## wurtz-stannite copper zinc silicon sulfide, -0.75% biaxial strain parallel to (001)
r2SCAN results
a-axis length: 7.257 Å
b-axis length: 6.362 Å
lattice constant c: 6.142 Å
density ρ: 4.085 g/cm^3
average nearest-neighbor distance: 2.194 Å
shortest Cu–neighbor distance in the first coordination shell: 2.266 Å
observed: Cu2ZnSiS4 (Pmn21): a = 7.437, b = 6.4, c = 6.139 Å (single crystal, 296 K, single-crystal X-ray diffraction, on the paper's own axes); unstrained Cu2ZnSiS4 (orthorhombic wurtz-stannite, Pmn21): density = 3.94 g/cm³ (observed)

## tetragonal intermetallic TaMoW$_{3}$ [I4mm]
PBEsol results
bulk elastic modulus: 291 GPa

## tetragonal beryllium cadmium lead selenide Be$_{2}$CdPbSe$_{4}$ [I$\bar{4}$]
r2SCAN results
conduction-band effective mass: 0.37 mₑ

## ScAl3Ir4 [Im-3m]
TPSS results
remark: doubtful: it includes the strain energy of another functional's geometry
ΔE$_{mix}$ vs. Pm$\bar{3}$m ScIr and Pm$\bar{3}$m AlIr: 5.159 meV atom⁻¹

## cubic lutetium carbide Lu$_{4}$C$_{3}$ [I$\bar{4}$3d]
HSE06 results
calculated energy gap: 1.23 eV

## monoclinic barium strontium calcium sulfide Ba$_{2}$SrCaS$_{4}$ [P2/m], uniaxial strain ∥ [100]: +0.75%
HSE06 results
distance from sulfur to the furthest atom in its first coordination sphere: 3.187 Å
average transverse strain: -0.198 %

## orthorhombic zirconium hafnium carbide Zr$_{2}$HfC$_{3}$ [Immm]
HSE06 results
calculated energy gap: 0.00 eV

## trigonal B$_{2}$GaNSb$_{2}$ [P3m1]
PBEsol results
D(E) averaged from about 0.2 eV below to about 0.2 eV above E$_{F}$: 0.086 states/eV per atom
polycrystalline shear modulus in the Voigt-Reuss-Hill approximation: 68.11 GPa
E$_{VRH}$: 167.7 GPa
c$_{11}$: 205.3 GPa
c$_{12}$: 62.40 GPa
c$_{13}$: 38.68 GPa